Within DFT-PBEsol, Zr3TiS8 [Amm2] (remark: doubtful: it includes the strain energy of another functional's geometry) is found to have a formation enthalpy of -1.29 eV/atom. In the lab, unstrained Pt3In (Cu3Au type, Pm-3m) shows a band gap of 0 eV (a metal, no gap). Within DFT-PBE, L12 Pt3In [No. 221] (biaxial ε∥ = -1.6%, (111) plane) is found to have a calculated bandgap energy of 0.00 eV. Within DFT-PBE, Cs2PbGeI6 [No. 123] is found to have a volume per atom of 48.3 Å³/atom. Within WC, Na2PdC2 [No. 164] (biaxial ε∥ = -1.2%, (0001) plane) is found to have a CBM effective mass of 0.22 m₀. Within PET-OMAD-S (machine-learned potential), Hg2Zn3S4Se [No. 160] is found to have a second-order elastic constant C44 of 20.72 GPa, a Poisson's ratio (Voigt–Reuss–Hill average) of 0.337, a speed of sound (longitudinal, polycrystalline) of 3.993 km/s, a transverse acoustic velocity vT in polycrystalline form of 1.980 km/s and a Debye temperature from elastic constants of 235.6 K. Experimentally, NiTi2 (Fd-3m) has a volume of 14.94 Å³/atom (diffraction). Within DFT-PBE, NiTi2 [No. 225] is found to have a volume per atom of 16.7 Å³/atom. Fe2CoPd [No. 187] was studied in SevenNet-0 (machine-learned potential) (remark: without LO-TO splitting), where its highest phonon wavenumber at q = 0 (without LO–TO splitting) equals 260 cm-1. Sr2TiMnO6 [No. 123] (+2.4% strain along the [110] axis, no transverse cell relaxation) was studied in DFT-PBEsol (remark: not the ground state), where its maximum local spin moment equals 2.341 μ_B, its total energy per atom referenced to zero strain equals 6.394 meV per atom and its uniaxial tensile stress (negative in compression) equals 7.543 GPa. Within DFT-PBEsol, Ba3LaAs2 [No. 71] (remark: doubtful) is found to have a b of 4.945 Å. BaCa2Ti3O9 [No. 65] (lattice fixed to that of BaSr2Ti3O9) was studied in DFT-PBE (remark: doubtful), where its harmonic mean of the directional hole effective masses equals 1.216 m₀. In the lab, Lu2Zn17 (R-3m) shows a volume of 15.85 Å³/atom (diffraction). Lu2Zn17 [R-3m] was studied in DFT (r2SCAN), where its volume per atom equals 15.1 Å³/atom. In experiments on RuAl (Pm-3m), the Poisson's ratio is 0.28 (polycrystal, experimental column of Table 8). Within r²SCAN+rVV10, B2 ruthenium aluminide is found to have a second-order elastic constant C44 of 140.8 GPa, a Poisson's ratio (Voigt–Reuss–Hill average) of 0.275, a speed of sound (longitudinal, polycrystalline) of 6.963 km/s, a transverse acoustic velocity vT in polycrystalline form of 3.877 km/s and a Debye temperature from elastic constants of 543.6 K. WMoO6 [No. 99] ((001)-plane biaxial strain: +2%, cell clamped out of plane) was studied in DFT (LDA), where its total energy per atom referenced to zero strain equals 18.22 meV per atom and its mean biaxial stress (tension positive) equals 10.27 GPa. In the lab, unstrained TiO2 (P42/mnm) shows a = 4.59, c = 2.96 Å (powder, X-ray diffraction). In the lab, unstrained TiO2 (rutile, P42/mnm) shows a density of 4.25 g/cm³ (from X-ray cell). Within DFT-PBE, rutile titanium dioxide [No. 136] (-2.4% uniaxial strain parallel to [001]) is found to have a unit cell dimension a of 4.685 Å, a cell parameter along the c axis of 2.896 Å, a mass density of 4.173 g cm⁻³, an average nearest-neighbor distance of 1.943 Å, a shortest bond length from Ti to its first coordination sphere of 1.943 Å and a maximum first-shell bond length around titanium of 2.018 Å. Within DFT (LDA), CeOS [No. 216] is found to have a volume per atom of 17.8 Å³/atom. Be4Se3S [P-43m] (-2% biaxial strain in the (111) plane) was studied in GW (G0W0@PBE), where its calculated bandgap energy equals 3.51 eV. Within rVV10, Nb2Ta3C5 [C2/m] is found to have an electronic DOS in a window of about ±0.2 eV centered on the Fermi energy of 0.349 states/eV per atom. In the lab, PbSnO3 (Fd-3m) shows a volume of 15.39 Å³/atom (diffraction). Within DFT (LDA), PbSnO3 [P4mm] is found to have a volume per atom of 13.3 Å³/atom. Ta2O5 [Cmmm] was studied in DFT-PBEsol (remark: doubtful: it includes the strain energy of another functional's geometry), where its structural energy difference relative to the Pmmn form equals -0.050 meV per atom. Within DFT-PBE, Ta6MnCoC8 [No. 12] (biaxial ε∥ = +2%, (100) plane) is found to have an electronic DOS in a window of about ±0.4 eV centered on the Fermi energy of 0.475 states/eV per atom. Within DFT-PBE, ZrSiGe2 [No. 38] is found to have a mass density of 5.231 g cm⁻³, an average nearest-neighbor distance of 2.543 Å, a unit cell dimension a of 4.033 Å, a b of 3.639 Å, a cell parameter along the c axis of 11.45 Å and a ⟨d⟩ from the Zr site to its 4 NNs of 2.739 Å. InGa2Al2P5 [No. 44] (biaxial ε∥ = -3.6%, (010) plane) was studied in DFT-PBE, where its calculated Eg (direct) equals 0.795 eV. Within DFT-PBE, rubidium silver bismuth chloride (Rb2AgBiCl6) [No. 123] is found to have a volume per atom of 33.7 Å³/atom. An atomically thin sheet of Hf2ZrS2Se4 (biaxial strain ε∥ = -2%) was studied in DFT-PBEsol, where its electron affinity equals 5.27 eV.